hexagonal LaPd5 [P6/mmm, hexagonal] by DFT (PBE) => volume 19 Å³ per atom; vs experimental value: volume = 17.97 Å³/atom (diffraction)
Ge2N2ICl [Pc] by rev-vdW-DF2 => magnetic moment 0.0 μB per atom
triclinic BaAgF6 [P-1, triclinic] by r2SCAN+rVV10 => formation energy -2.3 eV per atom
tetragonal TiTaRe [I4mm, tetragonal] by DFT (PBEsol) => magnetic moment 0.0 μB per atom
NbP2 [C2/m] by DFT (r2SCAN) => density 5.33 g/cm³, energy above competing phases -26 meV/atom, cohesive energy 5.17 eV/atom, states at Fermi level 0.04 per eV per atom; vs experimental value: density = 5.392 g/cm³ (X-ray)
tetragonal CsTl4F5 [P4/n, tetragonal] by DFT (PBE) => calculated least direct gap 3.64 eV
hexagonal Mn2CrTe3 [P63/mcm, hexagonal] by r2SCAN+rVV10 => magnetic moment 0.7 μB per atom
ZnFeCrO4 spinel [Imma, orthorhombic] by r2SCAN+U => calculated band gap 1.6 eV